DFT results

According to r2SCAN+D3(BJ), C4H4I2 in P-1 has a calculated energy gap of 2.79 eV.

According to PBEsol, intermetallic VRuFePt in Pmmm (remark: doubtful) has a D(E) averaged from about 0.2 eV below to about 0.2 eV above E_F of 0.810 states/eV per atom, an average electron speed at the Fermi level of 3.623 10⁵ m/s, a spin polarization P close to the Fermi level of -16.28 % and a maximum site-projected spin moment of 1.767 μB.

At the vdW-DF2 level, C4H10N4S2 in P-1 (at 4 GPa) (remark: doubtful) shows a hole effective mass (harmonic mean over directions) of 2.165 m0.

According to r2SCAN, silver uranium fluoride (Ag2UF6) in P-62m has a volume of 13.8 Å³/atom.

At the PBEsol level, sodium yttrium lanthanum telluride (Na2YLaTe4) in P2/m shows a volume of 32.1 Å³/atom.

At the PBEsol level, yttrium scandium thallium selenide (YScTl2Se4) in P2/m shows a bulk modulus B of 47 GPa.

At the HSE06 level, palladium gold telluride (Pd2AuTe6) in P-31m (P-31m ordering, 33% unlike pairs) shows a calculated energy gap of 0.00 eV.

At the PBEsol level, Pd2Al3 in P63/mmc shows a D_calc of 5.807 g/cm3, a mean nearest-neighbor separation of 2.506 Å, a lattice parameter a of 3.870 Å, a lattice parameter c of 12.95 Å and a mean radius of the first coordination shell around the aluminum site of 2.616 Å. When Pd2Al3 (P-3m1) is measured, the density is 6.132 g/cm³ (X-ray).

According to PBEsol, dilithium disulfide in P63/mmc (+3% isotropic strain within the (0001) plane) (remark: doubtful) has a hole effective mass (harmonic mean over directions) of 0.791 m0.

At the HSE06+D3(BJ) level, tin zinc sulfide (SnZnS2) in P3m1 shows a calculated energy gap of 0.36 eV.

According to HSE06, strontium tin telluride (Sr2SnTe3) in P-3m1 (in the unit cell of Ca2SnTe3) has a calculated direct gap E_g,dir of 1.776 eV, a Hill-averaged shear modulus G_H of 26.70 GPa, a Young's modulus (Voigt–Reuss–Hill average) of 68.88 GPa, an elastic stiffness c11 of 87.77 GPa, an elastic stiffness c12 of 28.25 GPa and an elastic stiffness c13 of 45.96 GPa.

According to SevenNet-0 (machine-learned potential), silicon(IV) selenide in Pa-3 (remark: doubtful: it includes the strain energy of another functional's geometry) has an E_form of 0.05 eV per atom. When SiSe2 (Ibam) is measured, the formation enthalpy is -180 kJ/mol (298 K, thermochemical tables).

According to evGW0@r2SCAN, copper gallium aluminum telluride (CuGa4AlTe8) in P-42m (remark: doubtful) has a calculated energy gap of 0.78 eV.

According to HSE06, intermetallic Al3NiRu in P3m1 has a lowest zone-centre optic mode frequency (negative when imaginary) of 191.3 cm^-1.

At the LDA level, MnIn2AlO6 in R3 (remark: doubtful: it includes the strain energy of another functional's geometry) shows an E_form of -2.20 eV per atom.

At the PET-OMat-S (machine-learned potential) level, intermetallic Ta4VMn5 in P4/mmm (biaxially strained by +2% in the (001) plane, cell otherwise fixed) shows a ΔE vs. the undeformed cell of 18.29 meV per atom and a direction-averaged in-plane stress σ_ip (positive for tension) of 10.15 GPa.

At the SevenNet-l3i5 (machine-learned potential) level, Si2CN4 in Aea2 (-1% uniaxial strain parallel to [010]) shows a volume of 13.4 Å³/atom.

According to BEEF-vdW, intermetallic TaMnPd2 in I4/mmm (remark: not the ground state) has a magnetic moment of 0.69 μB per atom.

According to MS2, intermetallic VCo in P4/nmm (remark: doubtful: it includes the strain energy of another functional's geometry) has an E_form of -0.22 eV per atom.

According to MN12-L, NiAs-type magnesium telluride ([11-20] axis strained by +2%, remaining dimensions unchanged) has an electron effective mass m* of 0.33 m0.

According to rVV10, C5H11NO5 in Cc (at 6 GPa) has a volume of 6.9 Å³/atom. In experiments on C5H11NO5 (Cc) at ambient pressure, the volume is 8.36 Å³/atom (122 K, diffraction).

According to HSE06, intermetallic Co4AgRu5 in P4/mmm (in the unit cell of Co4AgAl5) has a calculated energy gap of 0.00 eV.

According to rev-vdW-DF2, intermetallic AgCu2In5 in Cm has a D(E) averaged from about 0.2 eV below to about 0.2 eV above E_F of 0.337 states/eV per atom.

At the r2SCAN level, intermetallic Ir2TiGa in Fm-3m (in the unit cell of Ir2ZnGa) shows a D(E) averaged from about 0.2 eV below to about 0.2 eV above E_F of 1.216 states/eV per atom and an average electron speed at the Fermi level of 1.972 10⁵ m/s.

At the PBEsol level, Ti2MnIr2PdGa2 in P-4m2 shows a D(E) averaged from about 0.2 eV below to about 0.2 eV above E_F of 0.307 states/eV per atom.

According to PET-MAD-S 1.6 (machine-learned potential), Ge2SnTe4 in C2/m has a bulk modulus B of 31 GPa.

According to SG4, GaAl4P2As3 in I-4m2 has a hole effective mass (harmonic mean over directions) of 0.249 m0, a Hill-averaged shear modulus G_H of 41.60 GPa, a Young's modulus (Voigt–Reuss–Hill average) of 106.0 GPa, an elastic stiffness c11 of 142.6 GPa and an elastic stiffness c12 of 33.15 GPa.

At the PBEsol level, intermetallic Ru3Co2Rh3 in Pmm2 (at 5 GPa) shows a d_max from Ru to its first coordination shell of 2.652 Å and a relative volume change of -1.617 %.

At the HSE06 level, LT-TiPtGe (+0.75% uniaxial strain parallel to [110]) shows a D_calc of 10.02 g/cm3, a mean nearest-neighbor separation of 2.566 Å, a shortest Pt–X distance (X in the first shell) of 2.566 Å, a d_max from Pt to its first coordination shell of 2.574 Å and a mean transverse strain ε_trans of -0.227 %.

According to HSE06+D3, Hf4SnS3Se7 in P3m1 (+0.8% uniaxial strain along [1-100]) has a lattice parameter a of 3.732 Å, a lattice parameter c of 31.26 Å, a D_calc of 6.557 g/cm3, a mean nearest-neighbor separation of 2.617 Å, a shortest S–X distance (X in the first shell) of 2.541 Å and a d_max from S to its first coordination shell of 2.592 Å.

At the HSE06 level, intermetallic Fe2Pd3Pt3 in Fmmm shows an E_form of -0.39 eV per atom.

According to HSE06+BSE, sodium aluminum hydride (Na2AlH5) in P4/mmm (biaxially strained by +3.6% in the (110) plane, cell otherwise fixed) has a median photon energy of the optical transitions of 5.264 eV.